Simulation summary

formula & space group & case & method & result & experimental value \\
\hline
CsNa$_2$Mn$_2$F$_7$ & I4/mmm & - & PBE+U & length of lattice vector a 4.295 Å; unit cell dimension c 20.71 Å & - \\
hexagonal ZnTe & P6$_3$mc & - & HSE06 & length of lattice vector a 4.334 Å; unit cell dimension c 7.128 Å; D$_{calc}$ 5.528 g/cc; average nearest-neighbor distance ⟨d$_{NN}$⟩ 2.659 Å; shortest bond length from Te to its first coordination sphere 2.659 Å; first-shell Te bond distance (max.) 2.665 Å & a = 4.31, c = 7.09 Å (wurtzite, 298 K); ZnTe (F-43m): density 5.636 g/cm³ (300 K) \\
CsScSe$_2$ & Immm & at 8 GPa & HSE06 & length of lattice vector a 6.244 Å; b lattice parameter 7.012 Å; unit cell dimension c 10.44 Å; D$_{calc}$ 4.878 g/cc; average nearest-neighbor distance ⟨d$_{NN}$⟩ 2.731 Å; average nearest-neighbor distance at the 4-coordinate Sc site 2.496 Å & - \\
Mg$_4$SSe$_2$Te & Pmm2 & at 2 GPa & PBEsol & length of lattice vector a 4.187 Å; b lattice parameter 8.437 Å; unit cell dimension c 5.821 Å; D$_{calc}$ 3.349 g/cc; average nearest-neighbor distance ⟨d$_{NN}$⟩ 2.508 Å & - \\
FePt$_3$Ni$_8$ & P2/m & +1.5% biaxial strain in the (100) plane & PBEsol & length of lattice vector a 5.065 Å; b lattice parameter 3.660 Å; unit cell dimension c 8.048 Å; D$_{calc}$ 12.90 g/cc; average nearest-neighbor distance ⟨d$_{NN}$⟩ 2.530 Å; shortest bond length from Pt to its first coordination sphere 2.529 Å & - \\
Pt2PdNi4 & R3m & spins ferromagnetic & PBEsol & length of lattice vector a 2.643 Å; unit cell dimension c 43.88 Å; D$_{calc}$ 13.72 g/cc; average nearest-neighbor distance ⟨d$_{NN}$⟩ 2.524 Å & - \\
SiBi4Te7 & P-3m1 & at 2 GPa & r2SCAN+rVV10 & length of lattice vector a 4.288 Å; unit cell dimension c 23.75 Å; D$_{calc}$ 7.715 g/cc; average nearest-neighbor distance ⟨d$_{NN}$⟩ 3.021 Å; shortest bond length from Si to its first coordination sphere 2.916 Å; first-shell Si bond distance (max.) 2.916 Å & - \\
ScPS$_4$ & P-1 & -1.5% biaxial strain in the (001) plane & r2SCAN+D3(BJ) & length of lattice vector a 6.095 Å; b lattice parameter 6.337 Å; unit cell dimension c 6.713 Å; D$_{calc}$ 2.650 g/cc; average nearest-neighbor distance ⟨d$_{NN}$⟩ 2.113 Å; shortest bond length from P to its first coordination sphere 1.992 Å & - \\
ScMn6Al2Ge4 & P-6m2 & no spin & PBEsol & length of lattice vector a 4.882 Å; unit cell dimension c 8.216 Å; D$_{calc}$ 7.042 g/cc; average nearest-neighbor distance ⟨d$_{NN}$⟩ 2.502 Å & - \\
andalusite (Al$_2$SiO$_5$) & - & - & r2SCAN & length of lattice vector a 7.783 Å; b lattice parameter 7.893 Å; unit cell dimension c 5.558 Å; D$_{calc}$ 3.152 g/cc; average nearest-neighbor distance ⟨d$_{NN}$⟩ 1.701 Å; shortest bond length from Si to its first coordination sphere 1.620 Å & a = 7.792, b = 7.896, c = 5.553 Å (back-reflection Weissenberg X-ray, on the paper's own axes), density 3.15 g/cm³ (andalusite) \\
CsPdO$_6$I & P312 & - & r2SCAN & length of lattice vector a 5.161 Å; unit cell dimension c 6.851 Å; D$_{calc}$ 4.857 g/cc; average nearest-neighbor distance ⟨d$_{NN}$⟩ 2.036 Å & - \\
Ta$_8$Nb$_3$ & C2/m & at 3 GPa & r2SCAN & length of lattice vector a 15.47 Å; b lattice parameter 4.638 Å; unit cell dimension c 5.461 Å; D$_{calc}$ 14.63 g/cc; average nearest-neighbor distance ⟨d$_{NN}$⟩ 2.824 Å; shortest bond length from Nb to its first coordination sphere 2.808 Å & - \\
Ag$_2$SnCl$_6$ & R-3 & - & r2SCAN+D3(BJ) & length of lattice vector a 6.645 Å; unit cell dimension c 16.95 Å; D$_{calc}$ 4.206 g/cc; average nearest-neighbor distance ⟨d$_{NN}$⟩ 2.498 Å; shortest bond length from Cl to its first coordination sphere 2.456 Å; first-shell Cl bond distance (max.) 2.906 Å & - \\
Xe & Im-3m & at 1 GPa & HSE06+D3 & length of lattice vector a 4.804 Å; D$_{calc}$ 3.933 g/cc; average nearest-neighbor distance ⟨d$_{NN}$⟩ 4.160 Å; shortest bond length from Xe to its first coordination sphere 4.160 Å; first-shell Xe bond distance (max.) 4.160 Å; relative change in volume ΔV/V$_0$ -24.10 % & Xe (solid, Fm-3m) at ambient pressure: density 3.78 g/cm³ (solid, cryogenic) \\
C$_6$H$_{18}$SSi$_2$ & C2/c & at 8 GPa & HSE06+D3 & length of lattice vector a 17.01 Å; b lattice parameter 4.923 Å; unit cell dimension c 10.43 Å; D$_{calc}$ 1.536 g/cc; average nearest-neighbor distance ⟨d$_{NN}$⟩ 1.178 Å; shortest bond length from H to its first coordination sphere 1.081 Å & - \\
Al$_5$As$_3$Se$_3$ & Pmm2 & at 1 GPa & HSE06 & length of lattice vector a 3.926 Å; b lattice parameter 11.76 Å; unit cell dimension c 5.628 Å; D$_{calc}$ 3.812 g/cc; average nearest-neighbor distance ⟨d$_{NN}$⟩ 2.391 Å; shortest bond length from As to its first coordination sphere 2.430 Å & - \\